Benchmark for LiB(OH)4 (Pbca)

Density
- calculated, r2SCAN: 1.87 g/cm³
- experiment: 1.8 g/cm³ (298 K)
- experiment: 1.825 g/cm³ (orthorhombic)

Volume
- calculated, r2SCAN: 7.61 Å³/atom
- experiment: 7.76 Å³/atom (120 K, diffraction)

Formation energy
- calculated, r2SCAN: -1.664 eV/atom
- experiment: -1627.5 kJ/mol, or -1.6867 eV/atom (formation enthalpy)